Within GGA-PBEsol, a (0 1 0) slab of Pt₂GeSi₂ [P2₁/m] (5.4 Å film) is found to have a surface energy per unit area of 1.44 J/m².

Within GGA-PBEsol, ordered YAs₀.₅Sb₀.₅ [P6₃/mmc] is found to have a lowest zone-center optical phonon frequency (negative if imaginary) of 71.23 cm⁻¹.

Within r²SCAN+SOC, Zn on the Ge site (site 3 of 3) in La₂Pt₃AgGe₄ [C222] (1 in 12) (remark: doubtful: it includes the strain energy of another functional's geometry) is found to have a substitution energy of 0.63 eV.

A (1 0 0) slab of W₃Si₄ [I4/mmm] (6.3 Å film) was studied in BLYP (remark: doubtful: it includes the strain energy of another functional's geometry), where its surface energy per unit area equals 2.12 J/m².

Within PET-OMAD-S (machine-learned potential), AlInB₄SbAs₅ [Cm] is found to have a Hill shear modulus of 54.55 GPa, a Hill Young's modulus EH of 136.5 GPa, a highest zone-center phonon frequency of the computed cell of 643.6 cm⁻¹, a Poisson's ratio (Hill) of 0.252, a HV (empirical estimate) of 8.238 GPa and a longitudinal wave velocity of the polycrystalline aggregate of 5.548 km s⁻¹.

A (112̄0) slab of strontium tin oxide [R3̄c] (11.5 Å film) was studied in r²SCAN, where its surface energy per unit area equals 1.37 J/m².

Within HISS, Al on the Ge site in a sheet of germanous oxide (6.25% Al) (remark: doubtful) is found to have an ionization potential of 4.93 eV.

Ba₂IrAuGe [P4/nmm] was studied in GGA-PBEsol, where its elastic modulus C44 equals 5.63 GPa and its Poisson's ratio (Hill) equals 0.324.

The (100) surface of LiGdO2 [Pnma] (11.3 Å film) was studied in r²SCAN, where its magnetic moment equals 1.75 μB per atom.

S on the O site (site 2 of 3) in orthorhombic barium metasilicate (1 in 24) was studied in MACE-MPA-0+D3(BJ) (machine-learned potential), where its substitution energy equals 3.01 eV.

A neutral Te vacancy defect in ScTeI [P3m1] (27-atom cell) was studied in DSH (remark: doubtful: a hybrid seldom loses a moment, so this one has probably kept a false state from its start), where its calculated largest eigenvalue gap in the neighborhood of the Fermi level equals 1.542 eV, its total spin magnetic moment of the cell equals 0.000 μ_B and its maximum atom-resolved spin moment equals 0.037 μ_B.

Within MACE-MPA-0 (machine-learned potential), Pd₃Ag [Pm3̄m] is found to have a formation energy per atom of -0.03 eV atom⁻¹.

Measurements on BaTiO3 (Amm2) find a volume of 12.85 Å³/atom (diffraction). Within GGA-PBEsol, orthorhombic barium metatitanate is found to have a volume of 12.7 Å³ per atom.

Within r²SCAN, neutral antisite Hf on the Sc sublattice in ScHf₄In₅ [P4/mmm] (40-atom cell) is found to have an average nearest-neighbor outward relaxation at the defect site of -0.003 Å and a largest displacement magnitude among host-lattice atoms of 0.018 Å.

Sc₃Cu₂Zn [P4/mmm] was studied in r²SCAN, where its average DOS within approximately ±0.4 eV of the Fermi level equals 0.704 states/eV per atom.

The (001) surface of V4SbSe8 [F-43m] (15.3 Å film) was studied in r²SCAN, where its magnetic moment equals 0.58 μB per atom.

Within HSE, CsK₄CuBi₂ [R3̄m] is found to have an energy relative to the composition-weighted average of Cs₅CuBi₂ and K₅CuBi₂ in their R3̄m forms of -6.949 meV/atom.

Neutral H in an interstitial position in cadmium gallium oxide [P4̄2m] (28-atom cell, from the pure elements) was studied in MS-B86bl (remark: doubtful: it includes the strain energy of another functional's geometry), where its formation enthalpy equals 0.53 eV.

The (100) surface of YSc2Sb3 [I4/mmm] (6.3 Å film) was studied in r²SCAN+SOC, where its calculated energy gap equals 0.00 eV.

Cu₂ZnGeSTe₃ [Cm] was studied in BEEF-vdW, where its average DOS within approximately ±0.4 eV of the Fermi level equals 0.149 states/eV per atom.

Hf on the Ti site in TiNb₂Mo₅ [I4/mmm] (1 in 4) was studied in SevenNet-l3i5 (machine-learned potential), where its substitution energy equals 0.43 eV.

Within WC, Sn on the Zr site in a sheet of ordered Hf₀.₆Zr₀.₄Se₂ (1 in 4) is found to have an E_vac − E_CBM of 5.56 eV.

Cu on the Ta site in tantalum monoarsenide [I4₁md] (1 in 18) was studied in SevenNet-l3i5 (machine-learned potential), where its substitution energy equals 1.94 eV.

Within HSE, the (100) surface of Cu2InAlSe4 [I-42m] (8.5 Å film) is found to have an ionization potential of 5.28 eV.

A neutral Cu interstitial in Ge3Si [Cmcm] (32-atom cell) was studied in LAK, where its calculated largest eigenvalue gap in the neighborhood of the Fermi level equals 0.417 eV and its calculated E_LUMO − E_HOMO equals 0.000 eV.

Pt4SSe4Te3 [Pm] was studied in rVV10, where its average DOS within approximately ±0.4 eV of the Fermi level equals 0.344 states/eV per atom.

A 2D sheet of Ni₅AlSe₂ [I4/mmm] (1 layer) was studied in r²SCAN+rVV10, where its calculated energy gap equals 0.00 eV.

TaCo₃ [I4/mmm] was studied in HISS, where its average DOS within approximately ±0.2 eV of the Fermi level equals 0.316 states/eV per atom, its spin polarisation near the Fermi level equals -0.73 % and its maximum atom-resolved spin moment equals 1.843 μ_B.

A (0001) slab of Co₂GaGe₂ [P3̄m1] (4.7 Å film) was studied in r²SCAN, where its average nearest-neighbor distance equals 2.392 Å, its film thickness t from the outermost nuclear positions equals 3.201 Å and its minimum interatomic distance equals 2.374 Å.

A 2D sheet of ordered Hf₀.₅Ti₀.₅Se₂ [C2/m] (2 layers) was studied in r²SCAN+rVV10, where its E_vac − E_CBM equals 5.45 eV.

A (0 0 1) slab of Ge₂Si [C2] (12.1 Å film, hydrogen-capped) was studied in PET-OMat-S (machine-learned potential), where its surface formation energy with respect to the bulk and H₂ molecules equals 0.270 J/m².

Within HSE, a neutral Fe vacancy in CaFeO2Cl [C2/m] (30-atom cell, from the pure elements) (remark: not the ground state; doubtful: it includes the strain energy of another functional's geometry) is found to have a formation enthalpy of 7.16 eV.